First-principles data

[r2SCAN] ordered Si0.5Ge0.5 in No. 44: G_Hill = 63.45 GPa, E_Hill = 152.5 GPa, Poisson's ratio (Voigt–Reuss–Hill average) = 0.202, Vickers hardness (empirical model) = 9.581 GPa, longitudinal acoustic velocity (polycrystalline average) = 6.580 km/s
[CHGNet 0.3.0 (machine-learned potential)] Ni in Fm-3m: G_Hill = 68.71 GPa, E_Hill = 186.4 GPa, elastic stiffness constant C11 = 268.6 GPa, elastic stiffness constant C12 = 189.8 GPa, elastic stiffness constant C44 = 99.71 GPa, Poisson's ratio (Voigt–Reuss–Hill average) = 0.356; vs experimental value: shear modulus 80 GPa, Young's modulus 200 GPa (annealed), C11 248.1 GPa (single crystal, 300 K), C12 147.3 GPa (single crystal, 293 K, adiabatic), C44 122 GPa (fcc, single crystal), Poisson's ratio 0.31 (polycrystal, 295 K)
[PET-OMat-S (machine-learned potential)] MnHgSSe in No. 160 (remark: not the ground state): G_Hill = 13.24 GPa, E_Hill = 36.38 GPa, elastic stiffness constant C11 = 69.78 GPa, elastic stiffness constant C12 = 39.22 GPa, elastic stiffness constant C13 = 35.09 GPa, elastic stiffness constant C33 = 75.30 GPa
[PET-OMat-S (machine-learned potential)] ordered W0.5Mo0.5Ru3 in No. 187: G_Hill = 110.1 GPa, E_Hill = 289.1 GPa, elastic stiffness constant C11 = 392.1 GPa, elastic stiffness constant C12 = 192.7 GPa, elastic stiffness constant C13 = 168.9 GPa, elastic stiffness constant C33 = 475.5 GPa
[PBEsol] rock-salt indium nitride in No. 225: G_Hill = 106.1 GPa, E_Hill = 266.7 GPa, elastic stiffness constant C11 = 292.1 GPa, elastic stiffness constant C12 = 127.4 GPa, elastic stiffness constant C44 = 125.8 GPa, Poisson's ratio (Voigt–Reuss–Hill average) = 0.256
[EAM (force field)] L10 NiFe in P4/mmm: G_Hill = 52.87 GPa, E_Hill = 140.7 GPa, elastic stiffness constant C11 = 258.3 GPa, elastic stiffness constant C12 = 34.23 GPa, elastic stiffness constant C13 = 123.0 GPa, elastic stiffness constant C33 = 171.3 GPa
[MACE-MPA-0 (machine-learned potential)] IrNiSi4 in No. 166: G_Hill = 35.45 GPa, E_Hill = 99.42 GPa, elastic stiffness constant C11 = 202.9 GPa, elastic stiffness constant C12 = 143.2 GPa, elastic stiffness constant C13 = 147.8 GPa, elastic stiffness constant C33 = 252.7 GPa
[PET-OMAD-S (machine-learned potential)] AlGaO3 in No. 161: G_Hill = 120.8 GPa, E_Hill = 307.3 GPa, elastic stiffness constant C11 = 414.6 GPa, elastic stiffness constant C12 = 162.0 GPa, elastic stiffness constant C13 = 120.9 GPa, elastic stiffness constant C33 = 384.8 GPa